Simulation summary

formula  space group  case  method  remark  result  expt.
MgTaNbO6  P-421m  neutral Ta-on-Mg antisite, 36-atom cell  PBEsol  doubtful: the moment doesn't fit the electron count, so bands are partly filled on this k-mesh  net magnetic moment of the simulation cell (spin only) 2.053 Bohr magnetons; largest local spin magnetic moment μ_spin 0.374 Bohr magnetons  -
anatase-type zirconia  No. 141  -  PBE  -  cell volume per atom 14.6 Å³/atom  ZrO2 (P21/c): volume = 11.73 Å³/atom (298 K, diffraction)
Ti3O  P-31c  neutral B interstitial, 48-atom cell, Ti-rich  PET-OMAD-S+D3(BJ) (machine-learned potential)  -  formation energy E_f -0.65 eV  -
ZnBe3STeSe2  No. 8  -  PBE  -  compression modulus 68 GPa  -
willemite-II Si3N4  I-43d  S substituting for N, 1 in 16  PBEsol+D3(BJ)  doubtful  net magnetic moment of the simulation cell (spin only) 0.145 Bohr magnetons; largest local spin magnetic moment μ_spin 0.013 Bohr magnetons  -
CoCu  C2/m  (100) surface, 16.2 Å film  vdW-DF-cx  -  electronic density of states near the Fermi level (within about 0.2 eV) 0.961 states/eV per atom; DOS spin polarization near EF -62.61 %; largest local spin magnetic moment μ_spin 1.612 Bohr magnetons  -
aluminum (Al)  No. 139  -  PBEsol  -  calculated band gap 0.00 eV  Al (Fm-3m): band gap = 0 eV (a metal, no gap)
AlGaLi2O4  No. 20  Ti_{Al}, doped with 25% titanium  HSE06  doubtful  net magnetic moment of the simulation cell (spin only) 0.988 Bohr magnetons  -